First-principles data

| Compound | Symmetry | System | Functional | Result | measured |
|---|---|---|---|---|---|
| hexagonal LaRu₃SiGe | P6₃/mmc, hexagonal | - | PET-OMAD-S (machine-learned potential) | formation energy -0.5 eV per atom | - |
| rhombohedral Sb₂SeTe₂ | R3m, rhombohedral | - | HSE06@PBE | calculated smallest direct gap 0.248 eV | Sb2SeTe2 (alloy, R-3m): band gap = 0.24 eV (300 K, infrared transmission) |
| BaAgNiP2 | I-4m2 | - | LDA | bulk modulus 69 GPa | - |
| AlB2-type TaB₂(11-20) surface | P6/mmm, hexagonal | 4.6 Å film | PBEsol | density of states within about 0.2 eV of the Fermi level 0.322 states/eV per atom | - |
| tetragonal ordered W₀.₅Mo₀.₅O₃ | P4mm, tetragonal | - | r2SCAN | lattice constant a 5.296 Å | - |
| V2AlC MAX phase | P63/mmc | - | SCAN | density of states within about 0.2 eV of the Fermi level 0.534 states/eV per atom | - |
| orthorhombic W₃GeSi₅ | Fmm2, orthorhombic | substitutional zirconium impurity at the tungsten site (next to 1 Ge and 9 Si), 1 in 9 | r2SCAN | lattice constant a 4.596 Å; lattice constant b 13.79 Å; lattice constant c 7.948 Å; mean distance from the doped site to its 10 nearest neighbours 2.691 Å; change in volume per atom 2.216 % | - |
| monoclinic RuNiGeSi | P2₁, monoclinic | substitutional gold impurity at the ruthenium site, 12.5% Au | r2SCAN | lattice constant a 4.677 Å; lattice constant b 4.669 Å; lattice constant c 4.723 Å; mean distance from the doped site to its 13 nearest neighbours 2.752 Å; change in volume per atom 1.558 % | - |